PBEsol predicts that the (001) facet of Ti₂Ta₂Nb₂C₃ (titanium tantalum niobium carbide) (C2/m) (21.7 Å film) has a surface energy of 2.69 J/m^2.
HSE06 gives the (0001) facet of SnGe (tin germanide) (P6₃/mmc) (14.1 Å film, hydrogen-capped) an EA of 4.28 eV.
OFR2 predicts that lead at the bismuth position in Ca₂BiAs (calcium bismuth arsenide) (P4/mmm) (1 in 8) has an energy of substitution of 0.36 eV.
HSE06 predicts that the (112̄0) facet of Al1 Fe1 Mn1 Mo1 V1 (R3m) (6.1 Å film) (remark: doubtful: it includes the strain energy of another functional's geometry) has a surface energy of 3.01 J/m^2.
HSE06 gives a (112̄0)-oriented film of PtPdNi₂ intermetallic (about 8 Å thick) a calculated bandgap energy of 0.00 eV.
PBEsol gives the (100) facet of Ti₅In₂Bi intermetallic (I4/mmm) (8.4 Å film) an electronic DOS in a window of about ±0.2 eV centered on the Fermi energy of 1.133 states/eV per atom.
vdW-DF2 predicts that KTlInF₇ (potassium thallium indium fluoride) (Amm2) (remark: doubtful) has a hole effective mass (harmonic mean over directions) of 4.033 m_0.
HISS gives the (101̄0) facet of Ti₂InN MAX phase (5.3 Å film) an electronic DOS in a window of about ±0.2 eV centered on the Fermi energy of 0.557 states/eV per atom.
r2SCAN predicts that Ag₄Au₄Sn intermetallic (Imm2) has an electronic DOS in a window of about ±0.4 eV centered on the Fermi energy of 0.268 states/eV per atom and a mixing enthalpy with respect to I4/mmm Au₈Sn and I4/mmm Ag₈Sn of -56.65 meV/atom.
r2SCAN gives zinc-blende BP an atomic volume of 11.6 Å³ per atom. Experiment gives it a volume of 11.77 Å³/atom (diffraction).
PBEsol gives Y substituting for Yb in YbPdPb (P-62m) (1 in 9) (remark: doubtful: the average over energy may be far from the value at the Fermi level itself, and can even change the other way) an electronic DOS in a window of about ±0.4 eV centered on the Fermi energy of 3.970 states/eV per atom.
r2SCAN predicts that Bi8 O8 S3 Te1 (C2/m) has an average distance from S to its 20 nearest neighbors of 3.544 Å and an average distance from Te to its 20 nearest neighbors of 3.588 Å.
PBEsol gives indium at the zirconium position (6-fold site) in Zr₃AlC₂ MAX phase (1 in 18) an electronic DOS in a window of about ±0.4 eV centered on the Fermi energy of 0.325 states/eV per atom.
r2SCAN+D3(BJ) predicts that Ni5 Se2 Si1 (I4/mmm) has an a-axis lattice constant of 3.531 Å, a lattice parameter c of 17.64 Å, a mass density of 7.241 g/cm³, a mean NN distance of 2.343 Å and an average distance from Se to its 4 nearest neighbors of 2.315 Å.
HISS predicts that a free-standing 2D crystal of Bi2 S3 Sb2 Se3 has a calculated width of the largest electronic gap close to E_F of 1.806 eV and a calculated electronic gap between occupied and empty levels of 1.806 eV.
HSEsol gives the (110) surface of HfCoNiIn (F-43m) (6.6 Å film) a net magnetic moment μ of 0.29 Bohr magnetons per atom.